DFT results

Zr₅Sn₄ (P6₃/mcm) / r²SCAN / cell parameter a 8.814 Å / lattice parameter c 5.972 Å [measured: a = 8.765 Å (hexagonal Ti5Ga4-like filled Mn5Si3 type (Ti5Si4 type in paper), powder XRD)]
Ga3Al2BAs6 (Cm) / r²SCAN / hole effective mass (harmonic mean over directions) 0.150 mₑ
Hf₃Zr₃CN₃ (P1), titanium-for-zirconium substitution (TiZr) (next to 2 C and 4 N), substituted fraction x = 1/9 / PBEsol (remark: doubtful: the cell may not be fully relaxed) / density of states within about 0.4 eV of the Fermi energy 0.607 states/eV per atom
ZrNi2Sn (P63/mmc) / PBEsol / formation energy -0.6 eV per atom
PtAu₃ (P6̄m2), (112̄0)-oriented surface, 7.0 Å thick film / PBEsol / WF 5.2 eV
Be₂ZnTe₃ (Cc), neutral beryllium-site vacancy (VBe) (site 2 of 2), 36-atom supercell, referenced to the pure elements / r2SCAN+D4 (remark: doubtful: it includes the strain energy of another functional's geometry) / defect formation enthalpy ΔH_f 2.5 eV
Sc₆As₃Sb₂Bi (C2/m) / r²SCAN / formation energy -1.3 eV per atom
Mg3Zn3S4Se2 (P3m1) / PBEsol / G_Hill 20.95 GPa / Hill Young's modulus E_H 56.47 GPa / C11 93.07 GPa / C12 48.24 GPa
Sc₅AuCu₄ (P4/mmm), (110)-oriented surface, 9.2 Å thick film / PBEsol / calculated E_gap 0.0 eV
IrB₃ (P6₃/mmc), (112̄0)-oriented surface, 7.3 Å thick film / r²SCAN / mean nearest-neighbour distance 1.803 Å / slab thickness between the outermost nuclei 5.872 Å / min. internuclear distance 1.602 Å
Cd₂STe (Pmn2₁), (100)-oriented surface, 13.1 Å thick film / BLYP+D3 (remark: doubtful: it includes the strain energy of another functional's geometry) / γ_surf 0.5 J m⁻²
PrAu₂Si₂ (I4/mmm), (100)-oriented surface, 4.2 Å thick film / PBEsol / net magnetization 0.4 μB/atom
NbGaF₆ (Fm3̄m), (001)-oriented surface, 13.4 Å thick film / HSE06 / conduction band minimum below the vacuum level 4.1 eV
SrMgPd₂ (R3̄m), (112̄0)-oriented surface, 6.8 Å thick film / r2SCAN+rVV10 / WF 3.5 eV
Nb₂AgF₁₂ (P1̄), 2D slab, layer count 2 / vdW-DF2 / WF 8.8 eV
PdTeI (P42/mmc), Br substituting for Te, 1 in 8 / r²SCAN / cell parameter a 7.963 Å / lattice parameter c 5.694 Å / average nearest-neighbor distance at the 4-coordinate dopant site 2.828 Å / relative change in mean atomic volume -0.486 %
Pt₂Sn₃ (P6₃/mmc), nickel-for-tin substitution (NiSn) (10-fold site), 16.7% Ni doping / PBEsol / cell parameter a 4.199 Å / lattice parameter c 13.24 Å / average nearest-neighbor distance at the 10-coordinate dopant site 2.905 Å / relative change in mean atomic volume -5.325 %
V5Ru2 (C2/m), (001) surface, 13.1 Å film / HSE06 / WF 3.8 eV
Ga₄NP₂Sb (P3m1) / MACE-MPA-0 (machine-learned potential) / volume 20 A^3/atom
two-layer pseudowollastonite (CaSiO₃), tin-for-silicon substitution (SnSi) (site 1 of 2), substituted fraction x = 1/6 / HSE06 / calculated width of the largest electronic gap close to E_F 5.156 eV / calculated electronic gap between occupied and empty levels 5.156 eV
K₂Te₅ (C2/m), bromine-for-tellurium substitution (BrTe) (4-fold site), substituted fraction x = 1/20 / r²SCAN (remark: doubtful) / ΔE_sub 0.2 eV
Sc₅Ga₃ (C2/m), hafnium-for-scandium substitution (HfSc) (site 3 of 4), substituted fraction x = 1/20 / PBEsol / density of states within about 0.4 eV of the Fermi energy 0.959 states/eV per atom
Y₈Sn₅Bi (I4̄), neutral tin-site vacancy (VSn) (site 2 of 2), 28-atom supercell / r²SCAN / average displacement of first-nearest-neighbor atoms away from the defect site 0.023 Å / maximum displacement of a host atom from its unrelaxed position 0.142 Å
ScGaAlN₃ (Cmc2₁), neutral scandium interstitial (Scᵢ), 24-atom supercell, referenced to the pure elements / mBEEF (remark: doubtful: it includes the strain energy of another functional's geometry) / defect formation enthalpy ΔH_f 4.7 eV
La5Ga4Al (P4/mmm), (101) surface, 10.9 Å film / r2SCAN+SOC (remark: doubtful: it includes the strain energy of another functional's geometry) / γ_surf 1.1 J m⁻²
Ti₂GaN MAX phase, molybdenum-for-titanium substitution (MoTi), substituted fraction x = 1/16 / LDA (remark: doubtful: it includes the strain energy of another functional's geometry) / ΔE_sub 1.9 eV
Ca₆NiAs₂ (P6̄2m), (101̄0)-oriented surface, 6.8 Å thick film / HISS (remark: doubtful: it includes the strain energy of another functional's geometry) / γ_surf 0.5 J m⁻²
La5Ag3 (P4/mmm), (110) surface, 10.6 Å film / vdW-DF2 (remark: doubtful: it includes the strain energy of another functional's geometry) / γ_surf 0.8 J m⁻²
Mn₂Fe₃Ni₃ (P4mm), neutral nickel-site vacancy (VNi) (next to 4 Fe, 4 Mn and 4 Ni), 32-atom supercell, referenced to the pure elements / PBEsol (remark: doubtful) / defect formation enthalpy ΔH_f 2.1 eV
IrCo₂NiGa₄ (R3̄m) / MACE-MPA-0 (machine-learned potential) / volume 13 A^3/atom
LaAgO (P4/nmm), Pb substituting for Ag, 1 in 8 / HSE06 (remark: doubtful: it includes the strain energy of another functional's geometry) / ΔE_sub -0.2 eV
CsYCdBr₆ (P312), (112̄0)-oriented surface, 14.3 Å thick film / PET-OMAD-S (machine-learned potential) / γ_surf 0.1 J m⁻²